Sc2ON (space group Pmmn) / DFT-r2SCAN / computed band-gap energy: 0.00 eV
ZnBePd2 (space group P4/mmm) / DFT-PBEsol / computed band-gap energy: 0.00 eV
low-cristobalite AlPO4 (space group C2221) / DFT-HSE06 / computed band-gap energy: 7.47 eV; vs measured: AlPO4 (phase not stated): optical gap 8.1 eV
ZnPdSc (space group Cmcm) / DFT-r2SCAN / computed band-gap energy: 0.00 eV
KInC2O6 (space group C2/c) / DFT-HSE06 / computed band-gap energy: 1.09 eV
Ti2GeSi3 (space group Amm2) / DFT-r2SCAN / computed band-gap energy: 0.00 eV
PbGaO4B (space group Pnma) / DFT-HSE06 / computed band-gap energy: 4.36 eV
Nb2O5 (diniobium pentoxide) (space group Pbam) / DD-r²SCANH with spin-orbit coupling / computed band-gap energy: 3.47 eV; vs measured: Nb2O5 (orthorhombic T-phase, Pbam): band gap 3.42 eV (powder, UV-vis spectroscopy)
GaAgCs4Te4 (space group I222) / DFT-HSE06 / computed band-gap energy: 2.51 eV
TaCu2KS4 (space group P2) / DFT-HSE06 / computed band-gap energy: 3.05 eV
SnZnAcH (space group P3m1) / DFT-r2SCAN / computed band-gap energy: 0.55 eV
BiSrLi (space group P-6m2) / DFT-HSE06 / computed band-gap energy: 0.62 eV
TiHf7Ba8O24 (space group Amm2) / DFT-HSE06 / computed band-gap energy: 4.54 eV
LN-type zinc tin trioxide / DD-r²SCANH with spin-orbit coupling / computed band-gap energy: 4.19 eV; vs measured: band gap 3.4 eV
LiSr2PdH6 (space group P4/mmm), no spin / DFT-r2SCAN / computed band-gap energy: 0.00 eV
Au3CsS2 (space group P-3m1) / DFT-HSE06 / computed band-gap energy: 2.86 eV
LaTlGeCl6 (space group P3) / DFT-HSE06 / computed band-gap energy: 4.20 eV
Mg2PI (space group R-3m) / r²SCAN+rVV10 / computed band-gap energy: 2.72 eV
AgTaSiO5 (space group Cc) / DD-r²SCANH with spin-orbit coupling / computed band-gap energy: 5.11 eV
YBr3Cl2O4 (space group P2/c) / r²SCAN+rVV10 / computed band-gap energy: 1.42 eV
CdCaSrAs2 (space group Cmc21) / DFT-HSE06 / computed band-gap energy: 1.35 eV
AuNaBr2 (space group Pmmn) / an optimally tuned hybrid with spin-orbit coupling / computed band-gap energy: 5.24 eV
Ba2Ca7B18S36 (space group P-3) / DFT-r2SCAN / computed band-gap energy: 3.02 eV
tetragonal thallous perrhenate / G0W0 with spin-orbit coupling / computed band-gap energy: 5.35 eV
Mo3Al4Zn4O16 (space group P63mc) / r²SCANh / computed band-gap energy: 2.58 eV
SiP2O7 (silicon diphosphate) (space group P63/m) / DFT-HSE06 / computed band-gap energy: 8.19 eV
ScCuBaS3 (space group Cmcm) / r²SCAN+rVV10 / computed band-gap energy: 1.03 eV; vs measured: optical gap 2.06 eV (at an unstated temperature, by diffuse reflectance, on a powder)
chalcopyrite CGSe / DD-RSH-CAM with spin-orbit coupling / computed band-gap energy: 1.85 eV; vs measured: band gap 1.68 eV (chalcopyrite, 300 K)
GaNH2 (space group P3m1) / DFT-HSE06 / computed band-gap energy: 4.92 eV
LiAlGeO4 (space group R3) / DFT-HSE06 / computed band-gap energy: 5.97 eV
Ga2Na2As2O7 (space group P-3) / DFT-HSE06 / computed band-gap energy: 5.27 eV
Pb6Ba3As4S15 (space group R3m) / DFT-HSE06 / computed band-gap energy: 2.41 eV